{"formula": "Pd2Si", "sg": "Pnnm", "xc": "PBEsol", "mean atomic volume [Å^3/atom]": 14.5, "experiment": "Pd2Si (P-62m): volume 13.94 Å³/atom (diffraction)"}
{"formula": "HfTiV2O8", "sg": "Cmm2", "case": "-2% biaxial strain in the (010) plane", "xc": "PET-OMat-S (machine-learned potential)", "mean atomic volume [Å^3/atom]": 10.6}
{"formula": "Si₆C₅Ge", "sg": "Cm, monoclinic", "case": "-0.8% uniaxial strain along [001]", "xc": "CHGNet 0.3.0 (machine-learned potential)", "mean atomic volume [Å^3/atom]": 11.8}
{"formula": "HfTi₄C₂N₃", "sg": "R3m, rhombohedral", "case": "-0.5% biaxial strain in the (0001) plane", "xc": "PET-OMat-S (machine-learned potential)", "mean atomic volume [Å^3/atom]": 10.3}
{"formula": "AuAg₉In₂", "sg": "Cmmm, orthorhombic", "case": "at 6 GPa", "xc": "PET-OMat-S (machine-learned potential)", "mean atomic volume [Å^3/atom]": 17.5}
{"formula": "LiAsSe2", "sg": "Cc", "xc": "PBEsol", "mean atomic volume [Å^3/atom]": 20.7, "experiment": "volume 21.74 Å³/atom (100 K, diffraction)"}
{"formula": "Au₄CoIn₂Sn", "sg": "Pmm2, orthorhombic", "xc": "PBE", "mean atomic volume [Å^3/atom]": 20.3}
{"formula": "GeGa2Te4", "sg": "I-4m2", "xc": "PBE", "mean atomic volume [Å^3/atom]": 28.7}
{"formula": "VO2", "sg": "I4/mmm", "case": "no spin", "xc": "PBE", "mean atomic volume [Å^3/atom]": 23.5, "experiment": "VO2 (P21/c): volume 9.84 Å³/atom (diffraction)"}
{"formula": "V2NbN3", "sg": "P-3m1", "xc": "PET-OMat-S (machine-learned potential)", "mean atomic volume [Å^3/atom]": 9.5}
{"formula": "ordered CGe₂.₅Si₂.₅", "sg": "Pm, monoclinic", "xc": "MACE-MPA-0 (machine-learned potential)", "mean atomic volume [Å^3/atom]": 17.9}
{"formula": "ordered Mg₀.₇₅Zn₀.₂₅O", "sg": "Pm-3m, cubic", "case": "at 5 GPa", "xc": "rigid-ion Morse (force field)", "mean atomic volume [Å^3/atom]": 9.2}